{"formula": "RuMo", "sg": "P-6m2", "xc": "PBE", "electronic density of states near the Fermi level (within about 0.2 eV) [states/eV per atom]": 0.892, "Fermi-surface average of vF [10⁵ m/s]": 5.132, "polarization-averaged intraband plasma energy [eV]": 7.348, "in-plane Drude plasma frequency [eV]": 7.683, "Drude plasma energy ħω_p along the c axis [eV]": 6.629, "bulk resistivity × MFP, directional mean [10⁻¹⁶ Ω m²]": 5.843}
{"formula": "FeCoPtNi", "sg": "Pmmm", "case": "-2.4% biaxial strain parallel to (010)", "xc": "PBEsol", "electronic density of states near the Fermi level (within about 0.2 eV) [states/eV per atom]": 0.698, "Fermi-surface average of vF [10⁵ m/s]": 3.897, "spin polarisation near the Fermi level [%]": -37.13, "largest on-site spin moment [Bohr magnetons]": 2.828, "E_strain [meV per atom]": 13.37, "⟨σ∥⟩ (tension positive) [GPa]": -7.845}
{"formula": "CuGaO2", "sg": "P4mm", "xc": "optB86b-vdW+U", "electronic density of states near the Fermi level (within about 0.2 eV) [states/eV per atom]": 0.292, "Fermi-surface average of vF [10⁵ m/s]": 5.808}
{"formula": "NiSb", "sg": "P63/mmc", "case": "with the lattice vectors of PdSb", "xc": "PBEsol", "electronic density of states near the Fermi level (within about 0.2 eV) [states/eV per atom]": 0.652, "Fermi-surface average of vF [10⁵ m/s]": 5.499, "largest on-site spin moment [Bohr magnetons]": 0.000}
{"formula": "TiSTe", "sg": "P63mc", "case": "with the lattice vectors of MoSTe", "xc": "LDA", "electronic density of states near the Fermi level (within about 0.2 eV) [states/eV per atom]": 1.076}
{"formula": "fluorite-type NiSi2", "case": "+3% biaxial strain parallel to (110)", "xc": "RPBE", "electronic density of states near the Fermi level (within about 0.2 eV) [states/eV per atom]": 0.316, "Fermi-surface average of vF [10⁵ m/s]": 6.323}
{"formula": "Bi3Se2S", "sg": "P-3m1", "xc": "SCAN", "remark": "doubtful", "electronic density of states near the Fermi level (within about 0.2 eV) [states/eV per atom]": 0.466}
{"formula": "Fe6PtNi", "sg": "P4/mmm", "case": "-0.75% biaxial strain in the (110) plane", "xc": "PBEsol", "electronic density of states near the Fermi level (within about 0.2 eV) [states/eV per atom]": 1.007, "spin polarisation near the Fermi level [%]": -56.13, "largest on-site spin moment [Bohr magnetons]": 2.681, "E_strain [meV per atom]": 1.024, "⟨σ∥⟩ (tension positive) [GPa]": -1.660}
{"formula": "rocksalt InN", "sg": "Fm-3m", "xc": "PBE+D3(BJ)", "remark": "doubtful", "electronic density of states near the Fermi level (within about 0.2 eV) [states/eV per atom]": 0.015}
{"formula": "Si2CGe", "sg": "R3m", "xc": "r2SCAN", "electronic density of states near the Fermi level (within about 0.2 eV) [states/eV per atom]": 0.217, "Fermi-surface average of vF [10⁵ m/s]": 8.315}
{"formula": "Zr2TiSSe5", "sg": "Cm", "case": "under an applied pressure of 2 GPa", "xc": "PBE+D3(BJ)", "electronic density of states near the Fermi level (within about 0.2 eV) [states/eV per atom]": 0.173}
{"formula": "fcc Co", "case": "+0.5% [111] uniaxial strain", "xc": "r2SCAN", "electronic density of states near the Fermi level (within about 0.2 eV) [states/eV per atom]": 0.649, "Fermi-surface average of vF [10⁵ m/s]": 5.533, "spin polarisation near the Fermi level [%]": -61.64, "largest on-site spin moment [Bohr magnetons]": 2.018, "expt.": "Co (cubic close-packed (fcc), nanocrystalline, Fm-3m): ordered moment = 1.8 μB (film, 21.6 nm, for Co, 300 K, SQUID magnetometry)"}
{"formula": "FeCoAgPb", "sg": "F-43m", "xc": "PBE", "remark": "doubtful", "electronic density of states near the Fermi level (within about 0.2 eV) [states/eV per atom]": 0.632, "spin polarisation near the Fermi level [%]": -46.58}
{"formula": "TiNb4Ru5", "sg": "P4/mmm", "case": "+3.6% shear strain between [001] and [100]", "xc": "rSCAN", "electronic density of states near the Fermi level (within about 0.2 eV) [states/eV per atom]": 0.952}
{"formula": "CoNiGe2", "sg": "Pmn21", "case": "+2% biaxial strain in the (001) plane", "xc": "WC", "electronic density of states near the Fermi level (within about 0.2 eV) [states/eV per atom]": 0.441}
{"formula": "Pd3Ge2", "sg": "P-6m2", "xc": "LDA", "electronic density of states near the Fermi level (within about 0.2 eV) [states/eV per atom]": 0.506}
{"formula": "LiHgB2C2", "sg": "P-3m1", "case": "under an applied pressure of 4 GPa", "xc": "PBE+D3(BJ)", "electronic density of states near the Fermi level (within about 0.2 eV) [states/eV per atom]": 0.237}
{"formula": "fluorite-type CoSi2", "sg": "Fm-3m", "case": "-1.5% uniaxial strain along [110]", "xc": "r2SCAN", "electronic density of states near the Fermi level (within about 0.2 eV) [states/eV per atom]": 0.313, "Fermi-surface average of vF [10⁵ m/s]": 7.959}
{"formula": "Fe2Co3Ni", "sg": "P3m1", "case": "+3% equibiaxial strain in (11-20), other strain components zero", "xc": "PBE", "electronic density of states near the Fermi level (within about 0.2 eV) [states/eV per atom]": 1.129, "spin polarisation near the Fermi level [%]": -70.08, "largest on-site spin moment [Bohr magnetons]": 2.631, "E_strain [meV per atom]": 23.00, "⟨σ∥⟩ (tension positive) [GPa]": 11.16}
{"formula": "Y2Re4SiGeC2", "sg": "Amm2", "case": "-3.6% equibiaxial strain in (001), other strain components zero", "xc": "PBEsol", "remark": "doubtful: the average over energy may be far from the value at the Fermi level itself, and can even change the other way", "electronic density of states near the Fermi level (within about 0.2 eV) [states/eV per atom]": 0.467}
{"formula": "crednerite CuMnO2", "case": "ε = +1.5% along [010], all other strain components zero", "xc": "PBE", "remark": "doubtful", "electronic density of states near the Fermi level (within about 0.2 eV) [states/eV per atom]": 0.089, "spin polarisation near the Fermi level [%]": 78.28}
{"formula": "CoPd3Ni2", "sg": "Amm2", "case": "+1% biaxial strain in the (001) plane", "xc": "PBEsol", "electronic density of states near the Fermi level (within about 0.2 eV) [states/eV per atom]": 1.493, "spin polarisation near the Fermi level [%]": -78.33, "largest on-site spin moment [Bohr magnetons]": 2.001, "E_strain [meV per atom]": 2.309, "⟨σ∥⟩ (tension positive) [GPa]": 3.031}
{"formula": "Ba2MnNiO6", "sg": "P4/mmm", "xc": "PBE", "electronic density of states near the Fermi level (within about 0.2 eV) [states/eV per atom]": 0.959, "spin polarisation near the Fermi level [%]": 0.94, "largest on-site spin moment [Bohr magnetons]": 2.138}
{"formula": "Fe2Pt3Ni3", "sg": "Cmmm", "case": "-1.5% [010] uniaxial strain", "xc": "PBE", "electronic density of states near the Fermi level (within about 0.2 eV) [states/eV per atom]": 0.834, "spin polarisation near the Fermi level [%]": -55.51, "largest on-site spin moment [Bohr magnetons]": 3.105, "E_strain [meV per atom]": 1.747, "uniaxial tensile stress (negative in compression) [GPa]": -2.745}